Calculated properties

Crystal  Symmetry  Case  Method  Remark  Result  lab value
Pb2SSe  R-3m  -  HSEsol  -  computed band gap 0.63 eV  PbS0.5Se0.5 (alloy, Fm-3m): band gap = 0.33 eV (300 K)
HfSn3O8  I-42m  -  DFT-r2SCAN  -  volume 11.3 Å³ per atom  -
Fe3AlSi  Pm-3m  -  DFT-PBEsol  -  net magnetic moment 0.98 μB per atom  -
Mo2SeTe3  P-6m2  (0001) plane strained biaxially by -1%  rev-vdW-DF2  -  computed smallest direct gap 0.688 eV  -
alpha-MoTe2  -  (0001) plane strained biaxially by +1.5%  rev-vdW-DF2  without LO-TO splitting  highest zone-center phonon frequency 282 cm⁻¹  unstrained MoTe2 (P63/mmc): highest zone-centre phonon = 290 cm⁻¹ (micro-Raman)
epsilon-Ti2N  -  uniaxial strain ε = -1.5% along [100]  GFN1-xTB (tight binding)  without LO-TO splitting  highest zone-center phonon frequency 327 cm⁻¹  -
WMoS2Se2  P3m1  +2% uniaxial strain along [11-20], other dimensions held  GFN1-xTB (tight binding)  -  energy relative to the unstrained cell 3.554 meV/atom; uniaxial stress, positive in tension 3.040 GPa  -
La2MoAl8  P4/mmm  -  MACE-MPA-0 (machine-learned potential)  -  bulk modulus 66 GPa  -
CdAl2SiO6  P-3m1  -  MACE-MPA-0+D3(BJ) (machine-learned potential)  without LO-TO splitting  highest zone-center phonon frequency 879 cm⁻¹  -
ZrW2S6  P-3m1  -  rev-vdW-DF2  -  density of states within about 0.2 eV of the Fermi level 0.335 states/eV per atom  -
CoCl2  -  2D sheet  DFT-HSE06  -  electron affinity 4.01 eV  -
GeNiSi  F-43m  (001) plane strained biaxially by +2%  DFT-r2SCAN  -  computed band gap 0.00 eV  -
NbW  Cmmm  -  DFT-PBE  -  density of states at the Fermi level 0.616 states/eV per atom; mean Fermi velocity 7.654 10⁵ m/s; shear modulus (Hill average) 78.02 GPa; Young's modulus (Hill average) 210.7 GPa; Poisson's ratio (Hill average) 0.350; longitudinal speed of sound in a polycrystal 4.997 km/s  -
MoCr3O8  P2/m  uniaxial strain ε = -2.4% along [001]  DFT-PBEsol  -  lattice constant a 4.579 Å; lattice constant b 2.888 Å; lattice constant c 8.807 Å; density 5.418 g/cm³; mean distance to the nearest neighbour 1.887 Å; shortest distance from Mo to its first shell of neighbours 1.896 Å  -
SiGe7  P-43m  -  DFT-PBE  doubtful: the k-mesh, or the interpolation on it, may be too coarse  bulk modulus 55 GPa  -
SrCaTa2O6  Amm2  -  rev-vdW-DF2  doubtful: it includes the strain energy of another functional's geometry  formation energy -3.02 eV per atom  -
In2GaAl3P6  Cm  -  DFT-PBEsol  -  lattice constant a 20.56 Å; lattice constant b 3.959 Å; lattice constant c 6.863 Å; density 3.570 g/cm³; mean distance to the nearest neighbour 2.387 Å; β of the conventional cell 109.5 °  -
B1 RbI  -  -  PBE+SOC  -  computed band gap 3.54 eV  band gap = 6.1 eV (rocksalt)
Fe2CoPd5  P4/mmm  +1.5% biaxial strain in (100), no Poisson relaxation  DFT-PBEsol  doubtful  energy relative to the unstrained cell 8.250 meV/atom  -
CrMoO6  -  2D sheet  DFT-HSE06  doubtful  ionization potential 9.81 eV  -
InAlSb2  R3m  uniaxial strain ε = -3% along [0001]  DFT-PBE  -  volume 32.6 Å³ per atom  -
MgZnO2  Pmn2_1  uniaxial strain ε = -2.4% along [001]  PET-MAD-S 1.6 (machine-learned potential)  without LO-TO splitting  highest zone-center phonon frequency 633 cm⁻¹  -
MnBi2Te4  -  2D sheet  WC  -  electron affinity 4.14 eV  -
Lu2Si2O7  C2/m  on the lattice of In2Si2O7  DFT-PBE  -  mean distance to the nearest neighbour 1.734 Å; mean distance from the Lu site to its 6 nearest neighbours 2.206 Å  -